DFT results

DFT-r2SCAN predicts that NiGa2ZrN4 [#8] has an E_form of -0.7 eV atom⁻¹.
DFT-r2SCAN gives Sr3YScAs4 [P-43n] a magnetization M of 0.0 μB/atom.
r2SCAN+U predicts that PtVO2 [C2/m] has a mean atomic volume of 12 Å3/atom.
DFT-r2SCAN gives V5Sn2Sb [#140] an E_form of 0.0 eV atom⁻¹.
r2SCAN+U+rVV10 predicts that CuCoAsO5 [P-1] has a theoretical band gap of 1.2 eV.
r2SCAN+rVV10 gives Cs2TlSb [#225] a mean atomic volume of 43 Å3/atom.
DFT-HSE06 predicts that Y8MnFe4Sc2GaO24 [#9] has a HSE06 mean altermagnetic band splitting of 0.140 eV.
r2SCAN+rVV10 gives HfWO5 [#14] a mean atomic volume of 12 Å3/atom.
r2SCAN+U gives Ni3Fe2O6 [#12] a largest site-resolved magnetic moment of 3.96 Bohr magnetons, a saturation magnetization of 0.00 T and a min(E_non-FM) − EFM of -114 meV per magnetic atom.
r2SCAN+rVV10 gives As2S3 [#161] (no spin) an E_form of -0.1 eV atom⁻¹. In the lab, As2S3 (P21/c) shows a formation enthalpy of -92 kJ/mol (with the value derived for the crystal, at 298 K, by fluorine combustion calorimetry).
DFT-r2SCAN predicts that Sc2B3N5 [#14] has a theoretical band gap of 0.8 eV.
AFQMC on cohesion (with the RPA's size correction) predicts that CaYAlO4 [#107] has an AFQMC cohesive energy of 6.48 eV atom⁻¹ and a relative correlation contribution to the cohesive energy of 30 %.